Simulation summary

Within r2SCAN+rVV10, La₂₁Ga₂₀ (space group #65) is found to have a volume per atom of 29 A^3/atom.
Within r2SCAN, Hf₂₆C (space group #229) is found to have a volume per atom of 22 A^3/atom.
KB4CN3 (space group P63/mmc) was studied in r2SCAN, where its volume per atom equals 13 A^3/atom.
Within r2SCAN, RuPt₄ (space group #166) is found to have a volume per atom of 15 A^3/atom.
Ta₁₅CuC₈ (space group #156) (non-spin-polarized) was studied in r2SCAN, where its volume per atom equals 14 A^3/atom.
defect chalcopyrite cobalt thiogallate was studied in r2SCAN, where its volume per atom equals 21 A^3/atom.
Within r2SCAN+rVV10, RaZn₃O₄ (space group #152) is found to have a volume per atom of 14 A^3/atom.
Within rev-vdW-DF2, TiSe₃ (titanium triselenide) (space group #54) is found to have a volume per atom of 22 A^3/atom.
thoreaulite (SnTa₂O₆) was studied in r2SCAN+rVV10, where its volume per atom equals 13 A^3/atom. As measured, SnTa2O6 (Cc) has a volume of 12.85 Å³/atom (diffraction).
Within r2SCAN+rVV10, EuPb₂Bi (space group #123) is found to have a volume per atom of 30 A^3/atom.
Within r2SCAN, Co3Ni2Pt (space group C2/m) is found to have a volume per atom of 12 A^3/atom.
GeAs₂Te₄ (space group #31) was studied in rev-vdW-DF2, where its volume per atom equals 28 A^3/atom.
Within r2SCAN, BaSc₂Te₄ (space group #62) is found to have a volume per atom of 32 A^3/atom.
Be₂Sn₃Se₃S₃Cl₄ (space group #10) was studied in r2SCAN, where its volume per atom equals 30 A^3/atom.
Within r2SCAN, SrRuSn₂ (space group #63) is found to have a volume per atom of 24 A^3/atom.
Within r2SCAN+rVV10, K₂La₂Se₃ (space group #166) is found to have a volume per atom of 36 A^3/atom.
ZrC₅₃ (space group #216) was studied in HSE06, where its volume per atom equals 6 A^3/atom.
Within r2SCAN, Lu₂MgHfO₆ (space group #148) is found to have a volume per atom of 12 A^3/atom.
Within r2SCAN, NiIrP (space group #216) is found to have a volume per atom of 13 A^3/atom.
Within r2SCAN, KCuO₂ (potassium cuprate(III)) (space group #63) is found to have a volume per atom of 17 A^3/atom. As measured, KCuO2 (Cmcm) has a volume of 17.33 Å³/atom (diffraction).
Within r2SCAN, CsYIr₄Ge₂Si₂ (space group #123) is found to have a volume per atom of 21 A^3/atom.
Ag₇HgMnGa₇O₈S₈ (space group #1) was studied in r2SCANh, where its volume per atom equals 19 A^3/atom.
Within r2SCAN+rVV10, Sr2AuO3 (space group C2/m) is found to have a volume per atom of 16 A^3/atom.
Within r2SCAN+rVV10, LiGdHg₁₆Be₂Se₂₀ (space group #1) is found to have a volume per atom of 27 A^3/atom.